First-principles data

Y2AlN (space group Cmcm) by r2SCAN meta-GGA -> enthalpy of formation -1.13 eV/atom
BaCaSi (space group P-62m) by r2SCAN+rVV10 -> shear modulus μ 22 GPa, modulus of elasticity 55 GPa
Bi2SeS2 (space group P21/m) by r2SCAN+D4 -> shear modulus μ 14 GPa, modulus of elasticity 36 GPa
LaHgSn2P2 (space group P-3m1) by r2SCAN meta-GGA -> magnetization M 0.00 μB/atom
Li3Ti3Ta5Co8Si8 (space group R3m), (11-20) surface plane, no spin by r2SCAN meta-GGA -> γ_surf 2.60 J/m^2
NaLi4CuAs2 (space group R-3m) by r2SCAN meta-GGA -> theoretical minimum direct band gap 1.26 eV
YSe (space group R3m), (01-12) surface by r2SCAN meta-GGA -> DFT-r2SCAN adsorption energy of atomic nitrogen -1.32 eV
LaSCl (space group P4/nmm) by HSE06 hybrid DFT -> theoretical minimum direct band gap 4.00 eV
BaSnAs2 (space group I-42d), (301) surface plane by r2SCAN+rVV10 -> γ_surf 0.62 J/m^2
Heusler Co2FeSn (space group Fm-3m) by r2SCAN meta-GGA -> enthalpy of formation -0.05 eV/atom
Sc2TeI4 (space group Im-3m) by r2SCAN+rVV10 -> crystallographic density D_x 4.52 g/cm^3, decomposition energy ΔE_d (compound minus competing phases) 58 meV atom⁻¹, cohesive energy of the solid 3.77 eV/atom
FeIr2 (space group Immm) by r2SCAN meta-GGA -> magnetization M 0.87 μB/atom
TlLa15In15RhO48 (space group P1) by HSE06 hybrid DFT -> enthalpy of formation -2.48 eV/atom
Li4Sn (space group R-3m) by r2SCAN+rVV10 -> B_0 26 GPa
Sr18AgAu32 (space group Pmm2) by r2SCAN+rVV10 -> crystallographic density D_x 10.17 g/cm^3, decomposition energy ΔE_d (compound minus competing phases) 38 meV atom⁻¹, cohesive energy of the solid 3.85 eV/atom, total density of states (TDOS) at E_F 0.32 per eV per atom
RbBa2Pt8 (space group R3m), (0001) surface plane by r2SCAN meta-GGA -> γ_surf 0.81 J/m^2
Na5Mg10In4GaTe20 (space group Pmn21) by HSE06 hybrid DFT -> theoretical energy gap 2.71 eV
LaTa2O6 (space group R32), (02-21) surface plane by r2SCAN meta-GGA -> WF 3.44 eV
MgNiP2S6 (space group P21), (010) surface plane by r2SCAN+rVV10 -> γ_surf 0.14 J/m^2
Ba8Pd2Au3 (space group C2/m) by r2SCAN+rVV10 -> mean atomic volume 42.8 Å³ per atom
GaAl3O6 (space group I41/amd) by HSE06 hybrid DFT -> magnetization M 0.00 μB/atom
Cs2SiTe3 (space group C2/m) by DFT (PBEsol) -> magnetization M 0.00 μB/atom
CeZnZr3N6 (space group Cmc21) by r2SCAN meta-GGA -> mean atomic volume 12.8 Å³ per atom
Fe3Ga2 (space group R-3m) by r2SCAN meta-GGA -> crystallographic density D_x 8.05 g/cm^3, cohesive energy of the solid 4.00 eV/atom, total density of states (TDOS) at E_F 0.605 per eV per atom
Na4Bi3TaO12 (space group R-3) by HSE06 hybrid DFT -> theoretical energy gap 2.81 eV
MgZrBi (space group P4/nmm) by r2SCAN+rVV10 -> mean atomic volume 23.7 Å³ per atom
Hg4Zn3BeSe8 (space group P2221) by r2SCAN+rVV10 -> hydrogenic donor binding energy 4.1 meV, donor Bohr radius 112.5 Å, static permittivity ε_s in the screened Coulomb potential of a point charge 15.6
NiAs-type RhTe, no spin by r2SCAN+rVV10 -> mean atomic volume 19.7 Å³ per atom [observed: RhTe (P63/mmc): volume = 19.51 Å³/atom (diffraction)]
Li3CuAl4Si8O24 (space group P2) by r2SCAN meta-GGA -> mean atomic volume 9.8 Å³ per atom
CaNb2O6 (space group P21/c) by r2SCAN meta-GGA -> theoretical energy gap 3.71 eV
Ta2AlB2 (space group Pmmn), (001) surface by r2SCAN meta-GGA -> WF 3.09 eV
Cs2PdTe2 (space group Pmmn), (110) surface plane by r2SCAN+rVV10 -> γ_surf 0.29 J/m^2